r²SCAN+U gives FeSb3(PO4)6 in R3 a cell volume per atom of 13.1 Å³/atom. r²SCAN+U+rVV10 predicts that K2Tl2CrCl6 in C2/m has a cell volume per atom of 30.0 Å³/atom. r²SCAN+rVV10 gives C16H12F16I2N2 in P-1 a cell volume per atom of 11.5 Å³/atom. In the lab, it shows a volume of 12.42 Å³/atom (200 K, diffraction). r²SCAN+rVV10 predicts that Ba2CeUSe6 in P2_1/c has a cell volume per atom of 31.8 Å³/atom. r²SCAN+U+rVV10 predicts that Mn5CrO12 in C2/m has a cell volume per atom of 10.4 Å³/atom. r2SCAN meta-GGA predicts that La6CuAl in I4/mmm has a cell volume per atom of 32.4 Å³/atom. r2SCAN meta-GGA gives Ti6RhAs2 in P-62m a cell volume per atom of 16.1 Å³/atom. r2SCAN meta-GGA gives EuAcAl3O7 in P2_1 a cell volume per atom of 14.0 Å³/atom. r2SCAN meta-GGA predicts that MnAg3Au6 in P-1 has a cell volume per atom of 17.3 Å³/atom. r²SCAN+rVV10 gives Na2(NH3)2B12H12 in P-3m1 a cell volume per atom of 9.1 Å³/atom. r2SCAN meta-GGA gives La2CoGa in P2_1/m a cell volume per atom of 25.4 Å³/atom. r2SCAN meta-GGA predicts that Pd2Pt3Ag in P4/mmm has a cell volume per atom of 15.4 Å³/atom.